{"compound": "MoSeTe", "space_group": "Pm", "method": "vdW-DF-C09", "remark": "doubtful", "conduction-band effective mass [m₀]": 0.64}
{"compound": "Sb2OSe2", "space_group": "P4/nmm", "method": "PBE+D3(BJ)", "crystallographic density D_x [g/cm³]": 6.379, "average nearest-neighbor distance ⟨d_NN⟩ [Å]": 2.509, "unit cell dimension a [Å]": 3.937, "lattice parameter c [Å]": 14.02, "avg. 1NN shell distance (Sb site) [Å]": 2.558}
{"compound": "Sc2TaBiO8", "space_group": "I-4", "method": "r2SCAN+rVV10", "conduction-band effective mass [m₀]": 1.26}
{"compound": "Al6SiGe", "space_group": "P-6m2", "system": "+1.5% uniaxial strain along [1-100]", "method": "LAK", "remark": "doubtful: the k-mesh, or the interpolation on it, may be too coarse", "electronic density of states near the Fermi level (within about 0.2 eV) [states/eV per atom]": 0.427}
{"compound": "LiAg3Ir2O6", "space_group": "C2/m", "system": "-1% uniaxial strain along [010]", "method": "DFT-PBE", "unit cell dimension a [Å]": 5.369, "cell parameter along the b axis [Å]": 9.160, "lattice parameter c [Å]": 6.612, "crystallographic density D_x [g/cm³]": 8.611, "average nearest-neighbor distance ⟨d_NN⟩ [Å]": 2.059, "smallest first-neighbour distance of silver [Å]": 2.127, "measured": "LiAg3Ir2O6 (C2/m): a = 5.275, b = 9.137, c = 6.483 Å (powder XRD, on the paper's own axes)"}
{"compound": "Ba2BiTaO6", "space_group": "C2/m", "system": "-1.5% biaxial strain in the (100) plane", "method": "DFT-PBE", "theoretical energy band gap [eV]": 2.33, "measured": "Ba2BiTaO6 (R-3): band gap = 3.2 eV (film, 40 nm, optical absorption)"}
{"compound": "Li2AuSn", "space_group": "F-43m", "system": "+2.4% biaxial strain in the (111) plane", "method": "PBEsol+D3(BJ)", "theoretical energy band gap [eV]": 0.00}
{"compound": "YScGaN3", "space_group": "Cm", "system": "-3% biaxial strain in the (001) plane, other dimensions held", "method": "PET-OMAD-S (machine-learned potential)", "strain energy [meV atom⁻¹]": 29.79, "average in-plane stress (tensile positive) [GPa]": -14.34}
{"compound": "white tin (Sn)", "method": "PET-OMAD-S (machine-learned potential)", "lowest optical-branch frequency at the BZ center (negative for an imaginary mode) [cm^-1]": 40.87}
{"compound": "MgFeF4", "space_group": "Cmmm", "method": "PET-OMat-S (machine-learned potential)", "arithmetic mean of the Voigt and Reuss shear moduli [GPa]": 38.35, "isotropic Young's modulus in the Voigt–Reuss–Hill (VRH) scheme [GPa]": 101.0}
{"compound": "InCuO", "space_group": "Cmme", "method": "WC", "remark": "doubtful", "electronic density of states near the Fermi level (within about 0.2 eV) [states/eV per atom]": 0.104}
{"compound": "PbZnSSe", "space_group": "P3m1", "system": "at 2 GPa", "method": "DFT-PBEsol", "theoretical energy band gap [eV]": 0.65}
{"compound": "Cd3SnTe4", "space_group": "P4/mmm", "method": "DFT (r2SCAN)", "unit cell dimension a [Å]": 4.365, "lattice parameter c [Å]": 12.22, "crystallographic density D_x [g/cm³]": 6.892, "average nearest-neighbor distance ⟨d_NN⟩ [Å]": 3.031}
{"compound": "SnPbSSe", "system": "isolated sheet", "method": "HSEsol", "remark": "doubtful", "ionization energy [eV]": 3.90}
{"compound": "ordered AlP0.5As0.5", "space_group": "P-4m2", "method": "PET-OMAD-S (machine-learned potential)", "atomic volume [Å³/atom]": 21.6}
{"compound": "ordered Sc0.75Al0.25N", "space_group": "Cmmm", "system": "+2% uniaxial strain along [001], other dimensions held", "method": "DFT-PBEsol", "strain energy [meV atom⁻¹]": 5.723, "stress along the uniaxial loading direction (positive for tension) [GPa]": 8.555}
{"compound": "ordered Hg0.5Zn0.5S0.5Se0.5", "space_group": "R3m", "method": "DFT-PBE", "atomic volume [Å³/atom]": 25.2}
{"compound": "TaVS5", "space_group": "Pm", "system": "at 9 GPa", "method": "DFT (LDA)", "crystallographic density D_x [g/cm³]": 5.883, "average nearest-neighbor distance ⟨d_NN⟩ [Å]": 2.245, "avg. 1NN shell distance (S site) [Å]": 2.331}
{"compound": "AsCl3", "system": "isolated sheet", "method": "DFT (LDA)", "EA [eV]": 4.51}
{"compound": "B2 YZn", "space_group": "Pm-3m", "method": "DFT (LDA)", "electronic density of states near the Fermi level (within about 0.2 eV) [states/eV per atom]": 1.165, "average band velocity magnitude at E_F [10⁵ m/s]": 2.769, "arithmetic mean of the Voigt and Reuss shear moduli [GPa]": 35.32, "isotropic Young's modulus in the Voigt–Reuss–Hill (VRH) scheme [GPa]": 90.99, "elastic stiffness coefficient c11 [GPa]": 102.7, "elastic stiffness coefficient c12 [GPa]": 55.98, "measured": "C11 = 94 GPa, C12 = 46.5 GPa (single crystal, single-crystal measurement)"}
{"compound": "SiC", "space_group": "P3m1", "system": "+1% uniaxial strain along [0001]", "method": "DFT-PBEsol", "lowest optical-branch frequency at the BZ center (negative for an imaginary mode) [cm^-1]": 162.6, "ε_∞ (isotropic average)": 7.188, "zero-frequency electronic refractive index (directional average)": 2.681, "n_e − n_o": 0.057, "measured": "unstrained SiC (moissanite, P63mc): refractive index = 2.69 (single crystal); unstrained SiC (phase not stated): size of the birefringence = 0.043 (single crystal, at 589 nm); unstrained SiC (α): electronic permittivity = 6.7 (from n squared)"}
{"compound": "PdHg2Zn", "space_group": "Pmm2", "system": "+3% biaxial strain in the (001) plane", "method": "DFT-PBEsol", "d_max from Hg to its first coordination shell [Å]": 3.178, "perpendicular strain ε_⊥ along the (001) normal [%]": -5.044}
{"compound": "ScPbSe2I", "space_group": "I-4m2", "system": "on the lattice of ScSnSe2I", "method": "HSEsol", "theoretical energy band gap [eV]": 1.53}
{"compound": "Li3BiS3", "space_group": "R3c", "system": "at 20 GPa", "method": "HSE03", "theoretical energy band gap [eV]": 2.23}